{"formula": "BaCdSbF", "sg": "P4/nmm", "case": "(100) surface, 4.6 Å film", "xc": "HSE06@PBE", "electron affinity (EA) [eV]": 2.8}
{"formula": "Li4C2PN3", "sg": "Amm2", "case": "(110) surface, 6.0 Å film", "xc": "DFT-PBE", "electron affinity (EA) [eV]": 1.8}
{"formula": "ordered In0.5Ga0.5As0.5Sb0.5 (11-20) surface", "sg": "R3m", "case": "8.5 Å thick layer", "xc": "DFT (LDA)", "electron affinity (EA) [eV]": 4.2}
{"formula": "Mg2Si (110) surface", "sg": "Fm-3m", "case": "4.5 Å thick layer", "xc": "PBE+D3(BJ)", "electron affinity (EA) [eV]": 3.2}
{"formula": "BN", "sg": "P-6m2", "case": "nanosheet, layer count 1", "xc": "DFT-HSE06", "electron affinity (EA) [eV]": 1.0, "expt.": "BN (cubic, F-43m): electron affinity = -0.3 eV"}
{"formula": "AgCl", "case": "(001)-oriented film, ≈11-Å-thick layer", "xc": "PBE0@PBE", "electron affinity (EA) [eV]": 3.6}
{"formula": "Li2ZnSi3 (11-20) surface", "sg": "P3m1", "case": "4.1 Å thick layer", "xc": "DFT-PBEsol", "electron affinity (EA) [eV]": 3.5}
{"formula": "TlAlPAs (11-20) surface", "sg": "P3m1", "case": "8.2 Å thick layer", "xc": "PBE+D3", "electron affinity (EA) [eV]": 4.2}
{"formula": "Rh2O3(II)-type Al2O3 (100) surface", "case": "7.1 Å thick layer", "xc": "DFT-r2SCAN", "electron affinity (EA) [eV]": 1.7, "expt.": "Al2O3 (amorphous): electron affinity = 3 eV"}
{"formula": "ordered Mg0.5Cd0.25Zn0.25O (11-20) surface", "sg": "P3m1", "case": "6.7 Å thick layer", "xc": "SCAN", "electron affinity (EA) [eV]": 4.0}
{"formula": "ilmenite-type MgSnO3", "sg": "R-3", "case": "(0001) surface, 9.5 Å film", "xc": "BLYP+D3(BJ)", "electron affinity (EA) [eV]": 2.9}
{"formula": "CrSiTe3", "sg": "R-3", "case": "nanosheet, N = 2 layers", "xc": "vdW-DF-cx", "electron affinity (EA) [eV]": 4.5}
{"formula": "SiO2", "sg": "Cc", "case": "(010) surface, 4.3 Å film", "xc": "DFT (LDA)", "electron affinity (EA) [eV]": 3.2, "expt.": "SiO2 (amorphous): electron affinity = 0.9 eV (300 K, approximate)"}
{"formula": "vacancy-ordered double perovskite Cs2SnCl6 (111) surface", "case": "18.6 Å thick layer", "xc": "DFT (LDA)", "electron affinity (EA) [eV]": 4.5}
{"formula": "CuPt-ordered In0.5Al0.5P (11-20) surface", "sg": "R3m", "case": "4.0 Å thick layer", "xc": "HSE06@PBE", "electron affinity (EA) [eV]": 3.4}
{"formula": "α-PbF2", "sg": "Pnma", "case": "(001) surface, 11.5 Å film", "xc": "DFT-PBEsol", "electron affinity (EA) [eV]": 2.1}
{"formula": "MgSnN2 (11-20) surface", "sg": "P3m1", "case": "8.6 Å thick layer", "xc": "DFT-PBEsol", "electron affinity (EA) [eV]": 4.9}
{"formula": "Si (001) surface", "case": "slab thickness 10.9 Å, H-passivated", "xc": "DFT (LDA)", "electron affinity (EA) [eV]": 4.0}
{"formula": "gamma-InSe", "sg": "R3m", "case": "nanosheet, N = 2 layers", "xc": "PBE0@PBE", "electron affinity (EA) [eV]": 4.1, "expt.": "InSe (layered, R3m): electron affinity = 4.45 eV (few layers)"}
{"formula": "ordered YSc1.5Al0.5N3 (010) surface", "sg": "C2/m", "case": "14.6 Å thick layer", "xc": "DFT-PBE", "electron affinity (EA) [eV]": 2.4}
{"formula": "AlN (11-20) surface", "case": "4.7 Å thick layer", "xc": "PBE0@PBE", "electron affinity (EA) [eV]": 2.7, "expt.": "AlN (P63mc): electron affinity = 1.9 eV"}
{"formula": "orthorhombic MgSiN2", "sg": "Pna21", "case": "(010) surface, 12.9 Å film", "xc": "PBE0@PBE", "electron affinity (EA) [eV]": 1.8}
{"formula": "Sc2AlN3 (110) surface", "sg": "I4/mmm", "case": "8.8 Å thick layer", "xc": "DFT (LDA)", "electron affinity (EA) [eV]": 3.3}
{"formula": "ordered Mg0.5Cd0.5S (11-20) surface", "sg": "R-3m", "case": "7.6 Å thick layer", "xc": "DFT-PBE", "electron affinity (EA) [eV]": 4.4}